Computed values

| Crystal | Symmetry | Theory | Bulk modulus [GPa] | observed |
|---|---|---|---|---|
| trigonal Mo₂Te₃Se | P3m1, No. 156 | r2SCAN+rVV10 | 42 | - |
| tetragonal Ca₄SbAsO | I4mm, No. 107 | r2SCAN+rVV10 | 56 | - |
| La3Co2Ga3 | C2/m | DFT (PBEsol) | 71 | - |
| rhombohedral PbCdF₆ | R3̄, No. 148 | r2SCAN meta-GGA | 18 | - |
| orthorhombic SrLa₂Al₂O₇ | Cmmm, No. 65 | r2SCAN+rVV10 | 182 | SrLa2Al2O7 (I4/mmm): bulk modulus 137 GPa |
| Ta2O3(TeO3)2 | P21/c | r2SCAN meta-GGA | 53 | - |
| monoclinic Ca₃Pd₇As₄ | C2/m, No. 12 | r2SCAN meta-GGA | 102 | - |
| MoRhP | Pnma | r2SCAN meta-GGA | 254 | - |
| MgSi7P10 | P1 | r2SCAN meta-GGA | 46 | - |
| vanadium dioxide(B) | C2/m, No. 12 | r2SCAN+U | 178 | VO2 (C2/m): bulk modulus 129.1 GPa (nanostructure, X-ray diffraction in a diamond anvil cell) |
| C3H9O3NS | P212121 | r2SCAN+D4 | 18 | - |
| SrSiN2 | P21/c | r2SCAN+rVV10 | 114 | - |